{"formula": "TaWMo2", "sg": "C2/m", "xc": "WC", "density of electronic states g(E) within roughly 0.2 eV on either side of the Fermi level [states/eV per atom]": 0.415, "Fermi velocity averaged over the Fermi surface [10⁵ m/s]": 7.490}
{"formula": "wurtzite BeSe", "sg": "P63mc", "case": "+3% biaxial strain in the (11-20) plane, other dimensions held", "lab value": "unstrained BeSe (adamantine, F-43m): band gap 4.3 eV (300 K)", "xc": "DD-r2SCANH", "calculated band gap E_g [eV]": 4.57}
{"formula": "Mn2CoPt", "sg": "P4/mmm", "xc": "optB86b-vdW", "density of electronic states g(E) within roughly 0.4 eV on either side of the Fermi level [states/eV per atom]": 1.381, "spin polarization ratio near the Fermi energy [%]": 33.86, "largest single-site spin moment (m_max) [μB]": 1.555, "enthalpy of mixing ΔH_mix from the Pm-3m end members Co3Pt and Mn3Pt [meV per atom]": -6.579}
{"formula": "BaSrHf2O6", "sg": "R3", "xc": "DFT-HSE06", "enthalpy of formation [eV atom⁻¹]": -3.36}
{"formula": "Mg3Zn2S3Se2", "sg": "R3m", "xc": "PET-OMat-S (machine-learned potential)", "stiffness matrix element C44 [GPa]": 17.49, "ν (Hill average)": 0.327, "polycrystalline longitudinal sound velocity [km s⁻¹]": 5.066, "S-wave velocity of the polycrystalline material [km s⁻¹]": 2.568, "θ_D from the mean sound velocity [K]": 299.9}
{"formula": "In4HgSeTe2", "sg": "P2/m", "case": "under an applied pressure of 1 GPa", "xc": "optPBE-vdW", "density of electronic states g(E) within roughly 0.2 eV on either side of the Fermi level [states/eV per atom]": 0.402}
{"formula": "HfSn2S4Se2", "sg": "Cm", "case": "+2.4% (001) biaxial strain", "xc": "MS0", "calculated direct gap E_g,dir [eV]": 0.988}
{"formula": "BaSrOsH6", "sg": "F-43m", "xc": "DFT-HSE06", "bulk elastic modulus [GPa]": 49}
{"formula": "Sn2Cd4SeTe5", "sg": "P3m1", "case": "in the Sn2Ge4SeTe5 lattice", "xc": "HISS", "remark": "doubtful", "density of electronic states g(E) within roughly 0.4 eV on either side of the Fermi level [states/eV per atom]": 0.114}
{"formula": "alpha-bismuth sesquioxide", "lab value": "volume 16.47 Å³/atom (diffraction)", "xc": "DFT-r2SCAN", "volume [Å^3/atom]": 16.7}
{"formula": "rock-salt YN", "sg": "Fm-3m", "case": "-3% uniaxial strain along [001]", "lab value": "unstrained YN (Fm-3m): volume 14.65 Å³/atom (diffraction)", "xc": "DFT-r2SCAN", "volume [Å^3/atom]": 14.4}
{"formula": "Cu3TaSeS2Te", "sg": "Cm", "xc": "optB88-vdW", "enthalpy of formation [eV atom⁻¹]": -0.56}